Calculated properties

| compound | symmetry | method | V/N [Å^3/atom] | experiment |
|---|---|---|---|---|
| hexagonal TaOsSi | P6̄2m | r2SCAN meta-GGA | 14.8 | - |
| tetragonal Cu₂ZnO₃ | I4̄m2 | r2SCAN meta-GGA | 11.2 | - |
| orthorhombic Cs₃Ta₂Te₆ | Amm2 | r2SCAN meta-GGA | 44.1 | - |
| orthorhombic CrTiO₄ | Pmn2₁ | r2SCAN+U | 10.0 | - |
| orthorhombic NaOH | Pbcm | r2SCAN meta-GGA | 9.5 | NaOH (P21/m): volume = 10.98 Å³/atom (diffraction) |
| PaZrN2 | Pnma | r2SCAN meta-GGA | 13.8 | - |
| tetragonal GdNb₃Mo₂H₄ | P4/mmm | r2SCAN meta-GGA | 12.4 | - |
| tetragonal CsTl₂VS₄ | I4̄2m | DFT (PBE) | 31.4 | - |
| ZnMnFeF6 | C2/m | DFT (PBE) | 12.7 | - |
| rhombohedral Cs₂NaCeF₆ | R3̄m | r2SCAN+U | 20.7 | - |
| BeWO4 | F-43m | HSE06 hybrid DFT | 19.7 | - |
| hexagonal CaMgPt₂ | P6₃/mmc | r2SCAN meta-GGA | 19.5 | - |